Calculated properties

- trigonal YSc₃Al₂N₆ (P3m1), P3m1 ordered phase, 17% dissimilar pairs: r²SCAN lattice parameter along the a axis 3.142 Å, cell length c 15.30 Å, theoretical density 4.593 g/cc, mean nearest-neighbour (NN) spacing 2.192 Å
- Mo4STe7 (Cm), -2% biaxial strain in the (001) plane: rev-vdW-DF2 (remark: doubtful) energy difference ΔE with respect to the unstrained lattice 6.629 meV atom⁻¹
- hexagonal Sc₁₂MnCoTe₄ (P6̄2m), biaxial ε∥ = +1.5%, (0001) plane: GGA-PBEsol atomic volume 21 Å^3/atom
- Ti5HfCN5 (Cm), +1% uniaxial strain along [100]: GGA-PBE largest Hf–ligand distance in the first coordination shell 2.228 Å, average transverse strain -0.180 %
- orthorhombic MgGa₂GeN₄ (Pmm2), biaxial ε∥ = +2%, (001) plane: HSE06@PBE calculated E_gap 2.3 eV
- I-AuBr, shear strain of +2.4% between the [001] and [100] directions: r2SCAN+D3(BJ) electron band mass 0.20 m0
- tetragonal RuNiAl₂ (P4/mmm), under biaxial strain of -3% in the (001) plane, other dimensions fixed: GGA-PBE electronic DOS in a window of about ±0.2 eV centered on the Fermi energy 0.334 states/eV per atom, mean Fermi velocity ⟨vF⟩ 5.555 10⁵ m/s
- hexagonal AcCl₃ (P6₃/m): r²SCAN (remark: doubtful) reciprocal of the direction-averaged inverse hole effective mass 1.722 m0
- tetragonal BaTiS₃ (P4mm): DFT-LDA (remark: doubtful) atomic volume 21 Å^3/atom; vs lab value: BaTiS3 (P63/mmc): volume 22.92 Å³/atom (diffraction)
- rhombohedral CuNiSeTe (R3m), at 4 GPa: GGA-PBEsol electronic DOS in a window of about ±0.2 eV centered on the Fermi energy 0.598 states/eV per atom, mean Fermi velocity ⟨vF⟩ 5.669 10⁵ m/s
- Al2InGaO6 (R3): MACE-MPA-0+D3(BJ) (machine-learned potential) atomic volume 10 Å^3/atom
- cubic Nb₄C₃N (Pm3̄m): GGA-PBEsol modulus of rigidity (Hill average) 207.7 GPa, VRH Young's modulus 513.6 GPa, elastic modulus C11 723.5 GPa, elastic modulus C12 125.3 GPa, elastic modulus C44 162.1 GPa
- trigonal ordered Sc₀.₂₅Al₀.₇₅N (P3m1): SevenNet-l3i5+D3(BJ) (machine-learned potential) atomic volume 11 Å^3/atom
- ordered W₀.₅Mo₀.₅O₃, sheet, biaxial in-plane strain ε = +1.5%: r²SCAN calculated E_gap 2.0 eV
- rhombohedral Ge₃C (R3m): GGA-PBEsol (remark: doubtful: it includes the strain energy of another functional's geometry) E_f 0.6 eV atom⁻¹
- cubic Cs₂NaYF₆ (Fm3̄m): r²SCAN (remark: doubtful) reciprocal of the direction-averaged inverse hole effective mass 8.828 m0
- orthorhombic Cs₂SnBr₂I₄ (Imm2), +1.6% [001] uniaxial strain, lateral dimensions fixed: LAK calculated smallest direct gap 0.941 eV; vs lab value: Cs2SnBr2I4 (alloy, Fm-3m): optical gap 1.4 eV (film, UV-vis-NIR absorption edge)
- L21 FeCo₂Si, biaxial ε∥ = +0.5%, (001) plane: GGA-PBE mean Fermi velocity ⟨vF⟩ 2.941 10⁵ m/s, highest spin magnetic moment among all atomic sites 2.841 Bohr magnetons; vs lab value: unstrained FeCo2Si (L2_1 full Heusler, Fm-3m): ordered moment 2.6 μB (for Fe, 300 K, XMCD at L2)
- monoclinic Mg₂CdZnSe₄ (Cm): MACE-MPA-0 (machine-learned potential) bulk modulus 46 GPa
- MgZnHf2O6 (R3): rSCAN calculated E_gap 5.0 eV
- trigonal GeSe₂ (P3̄m1): vdW-DF-C09 calculated E_gap 0.0 eV; vs lab value: GeSe2 (amorphous): optical gap 2.18 eV (298 K, Tauc gap)
- monoclinic SnOSe (Cm): MACE-MPA-0 (machine-learned potential) atomic volume 21 Å^3/atom
- Ti3MoN2 (Imm2), -0.75% uniaxial strain along [010]: GGA-PBEsol atomic volume 12 Å^3/atom
- monoclinic ordered PbS₀.₈Se₀.₂ (C2/m), biaxial ε∥ = +3%, (001) plane: DFT-LDA atomic volume 26 Å^3/atom
- monoclinic ordered Hf₀.₂₅Zr₀.₇₅N (C2/m), -1% strain applied along the [100] axis: PET-MAD-S 1.6 (machine-learned potential) atomic volume 12 Å^3/atom
- trigonal SrCd₂Sb₂ (P3̄m1), biaxial ε∥ = +1.5%, (101̄0) plane: GGA-PBE electronic DOS in a window of about ±0.2 eV centered on the Fermi energy 0.028 states/eV per atom, energy difference ΔE with respect to the unstrained lattice 2.620 meV atom⁻¹, mean in-plane stress σ∥ (positive = tensile) 1.005 GPa
- orthorhombic ordered Sr₀.₇₅Ca₀.₂₅Se (Cmmm): GGA-PBEsol (remark: doubtful: it includes the strain energy of another functional's geometry) E_f -2.1 eV atom⁻¹
- rhombohedral Al₄Ga₃As₇ (R3m): GGA-PBE theoretical density 4.224 g/cc, mean nearest-neighbour (NN) spacing 2.484 Å, lattice parameter along the a axis 4.059 Å, cell length c 69.57 Å, average distance from the Al site to its 4 nearest neighbors 2.483 Å
- ilmenite-type LiNbO₃ (R3̄), biaxial ε∥ = -2.4%, (0001) plane: HSE06@PBE calculated smallest direct gap 5.896 eV; vs lab value: unstrained LiNbO3 (R3c): smallest direct gap 4.12 eV (optical absorption)
- face-centered cubic Au: r2SCAN+rVV10 atomic volume 17 Å^3/atom; vs lab value: volume 16.96 Å³/atom (diffraction)
- RuCoPtSi6 (Imm2), +1.5% biaxial strain in the (100) plane: DFT-LDA electronic DOS in a window of about ±0.2 eV centered on the Fermi energy 0.264 states/eV per atom
- orthorhombic RuTe₂, +1.2% strain applied along the [100] axis: HSE06@PBE calculated smallest direct gap 1.650 eV